Pd2Cd (space group Pnma, no. 62) by r2SCAN → mean atomic volume 16.2 Å3/atom
(100) MgGa surface (space group I41/a, no. 88) by the study of adsorption in HSE06+D4 (starting from r²SCAN's structures) → Cl adsorption energy (HSE06+D4) -2.05 eV
KZr4Te8 (space group R-3m) by r²SCAN+rVV10 → net magnetic moment μ 0.00 Bohr magnetons per atom
meisserite (Na5UO2(HSO4)(SO4)3·H2O) by r²SCAN+rVV10 → mean atomic volume 12.0 Å3/atom [lab value: volume = 12.53 Å³/atom (293 K, diffraction)]
FeB-type TiSi, F interstitial defect (F_{i}) by PBEsol → Eb of one added F atom 0.48 eV, ΔV on adding one F atom 10.1 Å^3, ΔM_tot of the cell on adding one F atom 0.00 μ_B
Ba3Ir4In4 (space group I-43m, no. 217), compare: mixture by RPBE against the same mixture relaxed again → energy above the competing-phase mixture (RPBE) 41 meV per atom
(100) L12 LuAl3 surface by r2SCAN → E_surf 1.41 J/m^2
(10-12) PrNiZn surface (space group P-62m, no. 189), without spin polarization by r2SCAN → work function Φ 3.07 eV
AgZn2InTe4 (space group I-4) by r²SCAN+rVV10 → K0 49 GPa
KCuSe (space group P63/mmc, no. 194) by HSE06 → calculated electronic band gap 1.42 eV
Y2Cu2Zn (space group Immm) by PBEsol → K0 82 GPa
Dy2Ho2Ir3 (space group R-3m) by r2SCAN → K0 114 GPa
KGe3AsP2 (space group Pnma, no. 62) by HSE06 → calculated electronic band gap 1.53 eV
Ni2MnGa (space group I4/mmm, no. 139) by r2SCAN → max. atomic moment 3.63 μ_B, magnetization 1.14 T, abs((N_↑ − N_↓)/(N_↑ + N_↓)) at EF 1 %, energy change from FM to the most stable non-FM ordering 69 meV per magnetic atom [lab value: Ni2MnGa (14M martensite): saturation magnetisation = 0.603 T (nominal composition); Ni2MnGa (L2_1, Fm-3m): ordered moment = 2.74 μB (for Mn, extrapolated to 0 K, polarised neutron scattering)]
Gd3Si2O8Br (space group Pnma, no. 62) by r2SCAN → ρ 6.17 g/cm^3, ΔE vs. competing phases -2 meV per atom, cohesive energy of the solid 6.64 eV/atom
(11-20) HgInPSe surface (space group R3m, no. 160) by r²SCAN+rVV10 → E_surf 0.55 J/m^2
ordered Mg0.25Zn0.75Se (space group I-42m, no. 121) by a fit to the RPA's screening (on r²SCAN's bands) → range-separation parameter 1.20 Å⁻¹
NiGa7Si8O28 (space group P1) by PBE0 (remark: the magnetic order is undecided) → max. atomic moment 2.08 μ_B, magnetization 0.07 T
Hg2SiO4 (space group Fddd) by r²SCAN+D4 (remark: without LO-TO splitting) → maximum zone-center phonon frequency (no LO-TO splitting) 952 cm^-1
Mg2SnGeP4 (space group I-4) by G0W0 from r²SCAN, before the exciton → calculated Eg (G0W0, no excitonic correction) 2.46 eV
MgCoSi2 (space group Cmcm, no. 63) by r2SCAN → K0 117 GPa
TiV2O7 (space group Pa-3, no. 205), neutral vanadium monovacancy (v_{V}) by r²SCAN+U → vacancy-induced Δμ_tot 1 μ_B
inverse Heusler Mn2CoSi (space group F-43m), (110) surface by r2SCAN → E_surf 1.93 J/m^2
K2Te3 (space group Cmc21) by the study of doping limits (r²SCAN+rVV10, against HSE06's band edges) → EF − EV at the p-type doping limit -0.04 eV
Sr2ThO4 (space group Pbam, no. 55), without spin polarization by r²SCAN+rVV10 → E_f -3.52 eV/atom
Ca2NiPtP2 (space group Pmc21, no. 26) by r2SCAN → mean atomic volume 18.8 Å3/atom
YRu2Si2 (space group I4/mmm, no. 139) by r2SCAN → E_f -0.97 eV/atom
SmAsO4 (space group I41/a, no. 88) by r2SCAN → E_f -2.59 eV/atom
(311) Sc2OsAu surface (space group Fm-3m, no. 225) by r²SCAN+rVV10 → E_surf 2.10 J/m^2
Cu6Al5 (space group Cmm2, no. 35) by r2SCAN → calculated electronic band gap 0.00 eV
La3Bi2S (space group P-3m1) by r2SCAN → E_f -1.63 eV/atom
CuAu-ordered InGaSb2 (space group P-4m2), (100) surface by r2SCAN (remark: on the GaSb side of (100), O next to Ga, H to Sb) → dissociative adsorption barrier of gas-phase H2O (r2SCAN) 0.38 eV, r2SCAN E_act for H2O_ads dissociation 1.03 eV, transition-state energy ETS for dissociative adsorption of H2O (r²SCAN) 0.376 eV, E_ads(dissociated H2O, adjacent fragments, r2SCAN) -0.23 eV